DFT results

PBE predicts that NiCo3Si8 (Cmmm, orthorhombic) (ε_biax = +0.8% in the (010) plane) has a mean density of states in a window of roughly ±0.4 eV centred on EF of 0.273 states/eV per atom, an E(ε) − E(0) of 1.040 meV/atom and a ⟨σ∥⟩ (tension positive) of 1.595 GPa.
MEAM (force field) predicts that SiC4 (R3m, rhombohedral) (+2% equibiaxial strain in (0001), other strain components zero) has an E(ε) − E(0) of 11.41 meV/atom and a ⟨σ∥⟩ (tension positive) of 12.25 GPa.
SCAN gives HfSi (Cmmm) a mean density of states in a window of roughly ±0.2 eV centred on EF of 0.381 states/eV per atom.
PBE0@PBE gives a sheet of MoSe2 a theoretical lowest direct bandgap of 2.742 eV.
LDA predicts that a nanosheet of In6TeS2Se3 has a VBM depth below vacuum of 6.03 eV.
PBEsol gives CSi3 (Pm, monoclinic) a mean density of states in a window of roughly ±0.4 eV centred on EF of 0.188 states/eV per atom.
PBE gives InGa5PAs5 (Cm, monoclinic) (ε_biax = +3% in the (010) plane) a maximum first-shell bond length around phosphorus of 2.616 Å and an εzz (z normal to the (010) plane) of -1.354 %.
MACE-MPA-0 (machine-learned potential) predicts that Ba3Y2O6 (I4/mmm) has a formation energy of -3.08 eV/atom.
PET-MAD-S 1.6 (machine-learned potential) gives WC-type niobium mononitride (ε_biax = +0.5% in the (0001) plane) a volume of 11.1 Å³ per atom. When unstrained NbN (P-6m2) is measured, the volume is 10.44 Å³/atom (diffraction).
PET-MAD-S 1.6 (machine-learned potential) predicts that Mg3SSe2 (Imm2, orthorhombic) has an arithmetic mean of the Voigt and Reuss shear moduli of 18.53 GPa, a Young's modulus E in the Hill approximation of 49.51 GPa, a Poisson's ratio (Voigt–Reuss–Hill average) of 0.336, a longitudinal sound speed in the polycrystalline material of 5.089 km/s, a vt (polycrystal) of 2.528 km/s and a θD^el of 288.5 K.
SevenNet-l3i5 (machine-learned potential) predicts that epsilon-FeSi (P213) has a lowest Γ-point phonon frequency excluding acoustic modes (imaginary reported as negative) of 139.0 1/cm.
LDA predicts that Zn2Bi (P6/mmm, hexagonal) has a Fermi-surface average of vF of 11.28 10⁵ m/s.
AM05 predicts that HfZrN (Pm, monoclinic) has a mean density of states in a window of roughly ±0.4 eV centred on EF of 0.468 states/eV per atom.
vdW-DF-C09 gives BiRuLa2O6 (R3, rhombohedral) (under 7.5 GPa pressure) a magnetic moment per atom of 0.10 μB/atom.
revTPSS gives GeSb2Se2Te2 (R-3m, rhombohedral) (under 1 GPa pressure) a mean density of states in a window of roughly ±0.2 eV centred on EF of 0.450 states/eV per atom.
PBEsol predicts that MoWAl2N4 (P3m1, trigonal) (uniaxially strained by +0.75% along [0001]) has a unit-cell edge length a of 2.970 Å, a unit cell dimension c of 23.17 Å, a mass per unit volume of 7.312 g/cm³, a mean NN distance of 1.902 Å, a smallest first-neighbour distance of aluminum of 1.841 Å and a maximum first-shell bond length around aluminum of 1.896 Å.